First-principles data

We ran MACE-MPA-0 (machine-learned potential) on Ca2ZrHfO6 (P4/mmm) and found that its energy of formation is -3.31 eV/atom. When ordered In0.25Ga0.75Te (P3m1) is calculated with PBE+D3, the energy of formation is -0.34 eV/atom. We ran PET-OMat-S+D3(BJ) (machine-learned potential) on ordered SnS1.25Se0.75 (P3m1) and found that its energy of formation is -0.47 eV/atom. When Bi2ScAlO6 (P4/mmm) is calculated with DFT (PBEsol), the energy of formation is -2.12 eV/atom. When beta-Si3N4 (P63/m) (started as P63) is calculated with DFT (PBE) (remark: doubtful), the energy of formation is -1.01 eV/atom. As measured, it has a formation enthalpy of -828 kJ/mol (powder, 298.15 K, fluorine combustion calorimetry). When Ta3MnRu4C2 (P4/mbm) is calculated with DFT (PBE), the energy of formation is -0.16 eV/atom. We ran r2SCAN meta-GGA on NbMo (R-3m) and found that its energy of formation is 0.27 eV/atom. We ran DFT (PBEsol) on TaSiC2 (P3m1) (ordered, space group P3m1, 38% unlike pairs) (remark: doubtful: it includes the strain energy of another functional's geometry) and found that its energy of formation is 0.06 eV/atom. We ran DFT (PBEsol) on HgZnO2 (P3m1) and found that its energy of formation is -0.79 eV/atom. When orthorhombic SrSnO3 (Pnma) is calculated with r2SCAN meta-GGA, the energy of formation is -2.52 eV/atom. We ran PBE+D3(BJ) on ilmenite-type ZnSiO3 (R-3) and found that its energy of formation is -2.18 eV/atom. In experiments on ZnSiO3 (phase not stated), the formation enthalpy is -1262 kJ/mol. We ran r²SCAN+rVV10 on KInClBr (Amm2) (remark: doubtful: it includes the strain energy of another functional's geometry) and found that its energy of formation is -1.53 eV/atom. When Ta2MoVC4 (R-3m) is calculated with DFT (PBEsol), the energy of formation is -0.43 eV/atom. We ran PBE+D3(BJ) on HgZnSeTe (P3m1) and found that its energy of formation is -0.25 eV/atom. When Ti4AlN5 (R-3m) is calculated with SevenNet-l3i5 (machine-learned potential), the energy of formation is -1.65 eV/atom. We ran DFT (PBE) on SrTiO3 (P4mm) and found that its energy of formation is -3.12 eV/atom. As measured, SrTiO3 (Pm-3m) has a formation enthalpy of -398.9 kcal/mol.